With r²SCAN, we obtain for SrBiO₂Cl (Cmcm, No. 63) an a-axis lattice constant of 5.733 Å, a lattice constant b of 12.46 Å and a unit-cell parameter c of 5.613 Å. Experimentally, SrBiO2Cl (Cmcm) has a = 5.711, b = 12.408, c = 5.589 Å (powder X-ray diffraction, on the paper's own axes).
Calculations on an isolated sheet of Sn₂AsPCl₂ (Pm, No. 6) (1L) with PBEsol+D3(BJ) (remark: doubtful) yield a CBM depth below vacuum of 4.0 eV.
With r²SCAN, we obtain for a (001)-oriented AgCuSn surface (I4/mmm, No. 139) (19.2 Å thick film) a calculated band-gap energy of 0.0 eV.
With LDA, we obtain for a (100)-oriented R-Nb₂O₅ surface (19.3 Å thick film) an IP of 6.1 eV. When Nb2O5 (phase not stated) is measured, the ionisation energy is 7.79 eV.